Computed values

DFT (PBEsol) predicts that BaMgPdAl (#160) has a D(E) averaged from about 0.2 eV below to about 0.2 eV above E<sub>F</sub> of 0.827 states/eV per atom, an average v<sub>F</sub> of 4.220 10⁵ m/s, a VRH shear modulus G of 16.41 GPa, an E<sub>VRH</sub> of 43.22 GPa, a second-order elastic constant C<sub>11</sub> of 86.50 GPa and a second-order elastic constant C<sub>12</sub> of 33.19 GPa.

r2SCAN+D3(BJ)+SOC predicts that the (101) surface of NaPoSe2 (I41/amd) (5.3 Å film) (remark: doubtful: it includes the strain energy of another functional's geometry) has a γ<sub>surf</sub> of 0.42 J m-2.

mBEEF predicts that a substitutional Pb impurity at the Al site in KAlSiO<sub>4</sub> (#82) (1 in 4) has a M<sub>tot</sub> per cell of 1 Bohr magnetons and a largest single-site spin moment (m<sub>max</sub>) of 0.237 Bohr magnetons.

r2SCAN+rVV10 predicts that Ag substituting for In in ZrRhNiIn (F-43m) (1 in 8) has an energy of substitution of 1.18 eV.

r2SCAN+rVV10 gives ordered Ga<sub>0.4</sub>Al<sub>0.6</sub>N (#119) a computed largest spacing between adjacent energy levels near the Fermi level of 3.444 eV and a computed HOMO-LUMO gap of 3.444 eV. Experiment gives Ga0.4Al0.6N (alloy, P63mc) a band gap of 5.0 eV (film, 10 K, band-edge photoluminescence peak).

Stillinger-Weber (force field) predicts that Zn<sub>8</sub>CdSe<sub>9</sub> (#8) (close pair) has an energy change ΔE on forming the pair from isolated defects of 0.041 eV.

MN15 gives ordered Ga<sub>0.75</sub>Al<sub>0.25</sub>As<sub>0.5</sub>Sb<sub>0.5</sub> (#6) a computed largest spacing between adjacent energy levels near the Fermi level of 1.865 eV and a computed HOMO-LUMO gap of 1.865 eV.

r2SCAN+D3(BJ) gives TaNb<sub>2</sub>WS<sub>8</sub> (#187) a length of lattice vector a of 3.288 Å and a lattice parameter c of 24.55 Å.

PET-MAD-S 1.6 (machine-learned potential) predicts that cesium lead bromide (#63) has an E<sub>form</sub> of -1.62 eV atom⁻¹.

HSEsol predicts that the Hf<sub>3</sub>Nb<sub>2</sub>C<sub>3</sub>N<sub>2</sub>(110) surface (#139) (9.0 Å film) has a D(E) averaged from about 0.2 eV below to about 0.2 eV above E<sub>F</sub> of 0.210 states/eV per atom.

HSE06 hybrid DFT gives the (100) surface of GaAlP2 (C2/m) (19.3 Å film) a VBM depth below vacuum of 5.09 eV.

DFT-LDA gives a neutral missing Ti atom in TiAlN (#119) (30-atom cell) (remark: doubtful: the average over energy may be far from the value at the Fermi level itself, and can even change the other way) a D(E) averaged from about 0.4 eV below to about 0.4 eV above E<sub>F</sub> of 0.531 states/eV per atom.

DFT (PBEsol) predicts that a neutral Ag-on-Si antisite in ordered LaAgSi<sub>0.5</sub>Sn<sub>0.5</sub> (#156) (24-atom cell) has an avg. 1NN radial relaxation around the defect (+ outward, − inward) of 0.095 Å and a largest displacement magnitude among host-lattice atoms of 0.934 Å.

HSE12s gives the Sr<sub>3</sub>Al<sub>2</sub>Sn<sub>2</sub>(100) surface (#71) (11.1 Å film) an E<sub>vac</sub> − E<sub>F</sub> of 3.63 eV.

HSE06 hybrid DFT gives the (100) surface of YAgS2 (P2/m) (6.5 Å film) a VBM depth below vacuum of 5.50 eV.

r2SCAN meta-GGA gives the (110) surface of TiFeIrGa (F-43m) (8.4 Å film) (remark: doubtful) a ⟨d<sub>NN</sub>⟩ of 2.528 Å, a separation of the film's two opposite outermost atomic planes of 6.811 Å and a minimum nearest-neighbour distance of 2.496 Å.

DFT (PBEsol) predicts that Ir<sub>2</sub>ZnGa (#123) has a mean atomic volume of 13.5 Å^3/atom.

r2SCAN meta-GGA gives a substitutional Pt impurity at the Sn site in RuSn<sub>2</sub> (#140) (1 in 16) a length of lattice vector a of 6.335 Å, a lattice parameter c of 5.780 Å, an average distance from the dopant site to its 15 nearest neighbors of 3.182 Å and a ΔV/V (per-atom volumes) of -1.276 %.

DFT (PBEsol) gives a substitutional Cr impurity at the Pd site in Cu3Au-type PdCu<sub>3</sub> (1 in 8) an energy of substitution of 1.50 eV.

DFT (PBEsol) predicts that rock-salt CrN (Fm-3m) (remark: not the ground state) has a D(E) averaged from about 0.4 eV below to about 0.4 eV above E<sub>F</sub> of 1.037 states/eV per atom, a spin polarisation near the Fermi level of 45.61 % and a largest single-site spin moment (m<sub>max</sub>) of 1.648 Bohr magnetons. When CrN (Fm-3m) is measured, the ordered moment is 2.4 μB (for Cr, in the orthorhombic phase below the Néel point, by neutron diffraction).

DFT (PBEsol) gives a substitutional Ir impurity at the Hf site in tetragonal hafnia (1 in 8) a M<sub>tot</sub> per cell of 1 Bohr magnetons and a largest single-site spin moment (m<sub>max</sub>) of 0.534 Bohr magnetons.

DFT (PBEsol) gives the (100) surface of CaLa2Ru (C2/m) (6.3 Å film) a γ<sub>surf</sub> of 0.48 J m-2.

r2SCAN meta-GGA predicts that a neutral missing Mg atom in BaMgZn<sub>2</sub>Al<sub>2</sub> (#164) (24-atom cell, from the pure elements) (remark: doubtful) has a formation enthalpy of 0.99 eV.

r2SCAN meta-GGA gives the VAl<sub>5</sub>(10-10) surface (#182) (12.6 Å film) (remark: doubtful) an E<sub>vac</sub> − E<sub>F</sub> of 3.88 eV.